Calculated properties

According to r2SCAN+rVV10, KTlBa2Br6 (R3) has a calculated direct gap Eg,dir of 4.513 eV.
At the HSE06 level, Al₆P₂AsSb₃ (P3m1) (under biaxial strain of -1.5% in the (112̄0) plane) shows a calculated direct gap Eg,dir of 0.739 eV, a strain energy Es of 5.067 meV/atom and an average in-plane stress (tensile positive) of -2.146 GPa.
At the HISS level, In₃Ga₂AlAs₆ (P4̄m2) shows a calculated direct gap Eg,dir of 1.288 eV.
According to HSE06, Ga₄P₂AsSb (P3m1) (lattice parameters set to Al₄P₂AsSb values) has a calculated direct gap Eg,dir of 0.265 eV.
According to r2SCAN, chalcopyrite-type ZnSnSb₂ (under biaxial strain of -0.75% in the (110) plane) has a calculated direct gap Eg,dir of 0.195 eV. In experiments on unstrained ZnSnSb2 (I-42d), the band gap is 0.4 eV.
At the HSE06 level, TaNbP2O10 (Amm2) shows a calculated direct gap Eg,dir of 4.568 eV, a hole effective mass mh* harmonically averaged over directions of 1.998 m_e, a Voigt–Reuss–Hill shear modulus of 42.28 GPa, an E_VRH of 114.7 GPa, a Poisson's ratio from the Hill-averaged bulk and shear moduli of 0.357 and a longitudinal sound velocity vl (polycrystalline) of 6.576 km/s.
According to r2SCAN+SOC, In2GaTeSe2 (P3m1) (+1.6% uniaxial strain along [11-20]) has a calculated direct gap Eg,dir of 0.235 eV.
At the HSE06 level, KNa₂POS₃ (Cm) (at p = 0.5 GPa) shows a calculated direct gap Eg,dir of 4.391 eV.